Computed values

According to r2SCAN, the random-alloy phase of RuHf0.767Si0.233 in Pm-3m, No. 221 has a mean atomic volume of 15.8 Å^3/atom.

At the r2SCAN level, NdPd2O4 in I4_1/a, No. 88 shows a mean atomic volume of 12.5 Å^3/atom.

At the r2SCAN level, a random alloy of Si1.5Ge0.5ON2 in Cmc21 shows a mean atomic volume of 12.3 Å^3/atom.

According to r2SCAN, a random alloy of Mn0.733Zn0.267Ni in Pm-3m has a mean atomic volume of 12.2 Å^3/atom.

At the r2SCAN+U level, delafossite AgFeO2 in R-3m shows a mean atomic volume of 12.5 Å^3/atom. Experimentally, it has a volume of 12.39 Å³/atom (diffraction).

At the r2SCAN level, the random-alloy phase of Co0.75Al1.25O3 in R-3c, No. 167 shows a mean atomic volume of 8.5 Å^3/atom.

According to r2SCAN+rVV10, CsNbOBr4 in C2, No. 5 has a mean atomic volume of 29.4 Å^3/atom.

At the r2SCAN level, the random-alloy phase of Cu0.062Ga0.938N in P6_3mc, No. 186 shows a mean atomic volume of 11.4 Å^3/atom.

At the r2SCAN+rVV10 level, Zr2TaS6 in C2/m, No. 12 shows a mean atomic volume of 21.6 Å^3/atom.

At the r2SCAN level, the random-alloy phase of Cu1.25Ag0.75ZnSiS4 in Pc, No. 7 shows a mean atomic volume of 19.0 Å^3/atom.

At the r2SCAN level, Ti2NbC2 in C2/c, No. 15 shows a mean atomic volume of 12.5 Å^3/atom.

According to r2SCAN+rVV10, the random-alloy phase of Zn0.257Cd0.743Se in F-43m, No. 216 has a mean atomic volume of 26.7 Å^3/atom.